Calculated properties

HSE06 hybrid DFT gives Na2LiPS4 (P-42m, No. 111) a calculated least direct gap of 4.48 eV, a density of 1.27 g/cm³ and an energy above competing phases of 4 meV/atom.

HSE06 hybrid DFT predicts that LaPaO4 (I41/amd, No. 141) has a calculated least direct gap of 4.61 eV.

HSE06 hybrid DFT gives WB2PS3 (P-3m1, No. 164) a calculated least direct gap of 1.78 eV.

HSE06 hybrid DFT predicts that Ba2PdUO6 (I4/m, No. 87) has a calculated least direct gap of 2.74 eV.

r²SCAN+U gives CoFeF6 (P-1, No. 2) a calculated least direct gap of 2.39 eV.

HSE06 hybrid DFT predicts that Sr2LaInSe4 (Cmmm, No. 65) has a calculated least direct gap of 2.05 eV.

HSE06 hybrid DFT predicts that LiSnN (R3m, No. 160) has a calculated least direct gap of 2.52 eV.

HSE06 hybrid DFT gives Li3Lu3Te2O12 (P1, No. 1) a calculated least direct gap of 5.60 eV and a density of 7.29 g/cm³.

HSE06 hybrid DFT predicts that Ni3TeO6 (R3, No. 146) has a calculated least direct gap of 3.30 eV. As measured, it has an optical gap of 2.6 eV (roughly, the onset of strong interband transitions, at 4.2 and 300 K, from optical transmittance, on a single crystal).

HSE06 hybrid DFT gives chalcostibite CuSbS2 a calculated least direct gap of 1.68 eV. When it is measured, the smallest direct gap is 1.45 eV (powder, diffuse reflectance).

r²SCANh gives La2BiH3 (P-3m1) a calculated least direct gap of 1.77 eV, a calculated band gap with spin-orbit coupling of 1.04 eV, a density of 7.14 g/cm³ and an energy above competing phases of 36 meV/atom.

r²SCAN+U predicts that LiAg2BiNiO5 (C2/m) has a calculated least direct gap of 0.44 eV.

DFT (PBE) predicts that Cs2Cu2ZrTe4 (P42/mcm, No. 132) (spin polarization neglected) has a calculated least direct gap of 1.64 eV.

HSE06 hybrid DFT predicts that BiMgO2Cl (P4mm, No. 99) has a calculated least direct gap of 4.57 eV.

HSE06 hybrid DFT gives V3BrCl5 (Cm, No. 8) a calculated least direct gap of 3.98 eV.

HSE06 hybrid DFT gives Cu2ZnCl4 (I-4, No. 82) a calculated least direct gap of 3.21 eV.

r2SCAN meta-GGA predicts that CsZn3Sn3Cl13 (P63, No. 173) has a calculated least direct gap of 3.82 eV and a calculated band gap with spin-orbit coupling of 3.69 eV.

HSEsol predicts that SrCaP2Se6 (P21, No. 4) has a calculated least direct gap of 3.18 eV, a density of 4.36 g/cm³ and an energy above competing phases of 2 meV/atom.

HSE06 hybrid DFT gives SrSn2ICl5 (Ama2, No. 40) a calculated least direct gap of 3.45 eV.

HSE06 hybrid DFT predicts that Cs2Sn2Se2S3 (C2/c, No. 15) has a calculated least direct gap of 1.77 eV.

r2SCAN meta-GGA gives NaZn2InSe4 (R-3m) a calculated least direct gap of 1.75 eV.

r²SCANh predicts that LiLuMo2O8 (I-4, No. 82) has a calculated least direct gap of 4.28 eV, a density of 5.92 g/cm³ and an energy above competing phases of 5 meV/atom. Experiment gives LiLuMo2O8 (scheelite-type, I41/a) a band gap of 3.58 eV.

r2SCAN meta-GGA gives Cs2TlYF6 (Fm-3m, No. 225) a calculated least direct gap of 5.63 eV.

HSE06 hybrid DFT gives Pb3HgBr6 (C2/m, No. 12) a calculated least direct gap of 2.35 eV.